r²SCAN run on Ag2Ga2SSe3 [C2, monoclinic] finished: volume = 23.9 Å³/atom
GGA-PBEsol run on In2Ga2AsSb3 [Pm, monoclinic] finished: shear modulus (Hill average) = 24.51 GPa, Young's modulus (Hill average) = 63.03 GPa, Poisson's ratio (Hill average) = 0.286, Vickers hardness (empirical estimate) = 3.701 GPa, longitudinal speed of sound in a polycrystal = 3.811 km/s, transverse speed of sound in a polycrystal = 2.087 km/s
MACE-MPA-0 (machine-learned potential) run on ScGaAl2N4 [P-42m, tetragonal], -4.5% axial strain in the [001] direction finished: volume = 11.7 Å³/atom
HSE run on Nb2FePtSn2 [I-42d, tetragonal], +1.5% biaxial strain parallel to (100) finished: volume = 18.9 Å³/atom
GGA-PBEsol run on InGa7As8 [R3m] (remark: without LO-TO splitting) finished: top optical phonon = 274 cm-1
r²SCAN+SOC run on PdAuCuSn2 [P3m1] finished: calculated band gap = 0.00 eV
Tersoff (force field) run on SiC [P42/mnm], -3% uniaxial strain along [100] finished: volume = 10.3 Å³/atom; vs measured: unstrained SiC (R3m): volume = 10.33 Å³/atom (diffraction)
HSE run on GaAl2N2P [P3m1] finished: calculated band gap = 0.00 eV
GGA-PBEsol run on ZrGe4SiN8 [R3m, rhombohedral] finished: hole mass (harmonic mean over directions) = 1.038 m_e, shear modulus (Hill average) = 131.5 GPa, Young's modulus (Hill average) = 328.1 GPa, elastic constant C11 = 422.8 GPa, elastic constant C12 = 130.7 GPa
HSE run on SrSn5Te6 [C2/m, monoclinic] finished: calculated smallest direct gap = 0.646 eV, hole mass (harmonic mean over directions) = 0.096 m_e
HSE run on MgPbC4N4S4 [I-4] finished: calculated smallest direct gap = 3.101 eV
r²SCAN+rVV10 run on WReTeSe3 [Pmn21, orthorhombic] finished: calculated band gap = 0.00 eV